{"formula": "Al3BPAsSb2", "sg": "Amm2", "xc": "HISS", "calculated band gap [eV]": 0.36}
{"formula": "NbTiMo2", "sg": "Imm2", "case": "on the lattice of NbWMo2", "xc": "r2SCAN+SOC", "average DOS within approximately ±0.2 eV of the Fermi level [states/eV per atom]": 0.865, "average band velocity magnitude at EF [10⁵ m/s]": 4.167}
{"formula": "ZrPtGe", "sg": "F-43m", "xc": "GGA-PBEsol", "bulk modulus [GPa]": 160}
{"formula": "Cu2MgTiS2Se2", "sg": "Fmm2", "xc": "GGA-PBEsol", "vt (polycrystal) [km s⁻¹]": 1.959, "Debye temperature from elastic constants [K]": 240.7}
{"formula": "WPt2", "sg": "I4/mmm", "xc": "mTASK", "average DOS within approximately ±0.2 eV of the Fermi level [states/eV per atom]": 0.439, "average band velocity magnitude at EF [10⁵ m/s]": 2.873}
{"formula": "HgInPS", "sg": "R3m", "xc": "TM", "ΔEf [eV per atom]": -0.18}
{"formula": "ZrAuAl", "sg": "F-43m", "case": "-1% biaxial strain in the (001) plane", "xc": "PET-OMat-S (machine-learned potential)", "volume [Å3/atom]": 20.9}
{"formula": "W3Ta2C5", "sg": "P-6m2", "xc": "GGA-PBEsol", "bulk modulus [GPa]": 365}
{"formula": "AgSn2Te3", "sg": "Immm", "case": "+1% uniaxial strain along [010]", "xc": "r²SCAN", "lowest Γ-point phonon frequency excluding acoustic modes (imaginary reported as negative) [cm-1]": 29.04}
{"formula": "LaSn2Ge2", "sg": "P-3m1", "case": "on the lattice of LaGa2Ge2", "xc": "r²SCAN", "average DOS within approximately ±0.2 eV of the Fermi level [states/eV per atom]": 0.561, "direction-averaged Drude plasma frequency [eV]": 5.312, "Drude ħω_p (ab-plane component) [eV]": 5.161, "Drude plasma frequency for light polarized along c [eV]": 5.602, "⟨ρλ⟩ (orientational average) [10⁻¹⁶ Ω m²]": 12.73, "in-plane ρλ product [10⁻¹⁶ Ω m²]": 13.29}
{"formula": "Nb2TaMo", "sg": "Fm-3m", "xc": "r²SCAN", "density [g cm⁻³]": 11.10, "mean NN distance [Å]": 2.822, "length of lattice vector a [Å]": 6.517, "mean distance between the tantalum site and the 8 closest atoms [Å]": 2.822}
{"formula": "NaAg4I5", "sg": "I4/mmm", "xc": "GFN1-xTB (tight binding)", "volume [Å3/atom]": 29.2}
{"formula": "PbGeP2", "sg": "I-42d", "case": "in the CdGeP2 lattice", "xc": "r²SCAN", "average DOS within approximately ±0.2 eV of the Fermi level [states/eV per atom]": 0.266}
{"formula": "berndtite (SnS2)", "sg": "P-3m1", "xc": "r2SCAN+D3(BJ)", "lowest Γ-point phonon frequency excluding acoustic modes (imaginary reported as negative) [cm-1]": 209.4, "mean κ_lat (T = 300 K) [W m⁻¹ K⁻¹]": 11.67, "phonon thermal conductivity perpendicular to the c-axis at 300 K [W m⁻¹ K⁻¹]": 16.39, "mean phonon thermal conductivity κph at 300 K, excluding phonon-isotope scattering [W m⁻¹ K⁻¹]": 11.93, "lab value": "SnS2 (P-3m1): thermal conductivity = 3.45 W/(m K) (nanostructure, 16 nm, in the basal plane, 295 K, microfabricated thermoelectric measurement platform)"}
{"formula": "CdMg3S2Te2", "sg": "Pm", "case": "+0.75% biaxial strain in the (001) plane", "xc": "r²SCAN", "volume [Å3/atom]": 28.7}
{"formula": "ordered Hf0.25Zr0.75O2", "sg": "C222", "xc": "r2SCAN+D3(BJ)-ATM", "volume [Å3/atom]": 14.2}
{"formula": "Na2MoO2S2", "sg": "C2/c", "xc": "r²SCAN", "volume [Å3/atom]": 21.0}
{"formula": "BaMgGe", "sg": "Pnma", "xc": "r²SCAN", "ΔEf [eV per atom]": -0.59}
{"formula": "MnCoB", "sg": "Ima2", "xc": "HSE", "average DOS within approximately ±0.4 eV of the Fermi level [states/eV per atom]": 0.208, "spin polarization P close to the Fermi level [%]": 10.35, "frequency of the highest optical mode at Γ in the computed cell [cm-1]": 577.5, "maximum atom-resolved spin moment [μ_B]": 3.510}
{"formula": "CuNbGe", "sg": "I4/mmm", "xc": "GGA-PBEsol", "calculated band gap [eV]": 0.00}
{"formula": "Ga7AlN5As3", "sg": "P3m1", "case": "-4.5% biaxial strain in the (0001) plane", "xc": "GGA-PBEsol", "average DOS within approximately ±0.4 eV of the Fermi level [states/eV per atom]": 0.139, "energy relative to the unstrained structure [meV atom⁻¹]": 49.37, "mean biaxial stress (tension positive) [GPa]": -12.36}
{"formula": "Ti2NiAu", "sg": "P4mm", "xc": "HSEsol", "volume [Å3/atom]": 14.6}
{"formula": "ScPd5P", "sg": "P4/mmm", "xc": "mBEEF", "volume [Å3/atom]": 15.2}
{"formula": "Cu2SiS3", "sg": "Cmc21", "case": "-3% equibiaxial strain in (001)", "xc": "GGA-PBEsol", "lowest Γ-point phonon frequency excluding acoustic modes (imaginary reported as negative) [cm-1]": 71.33}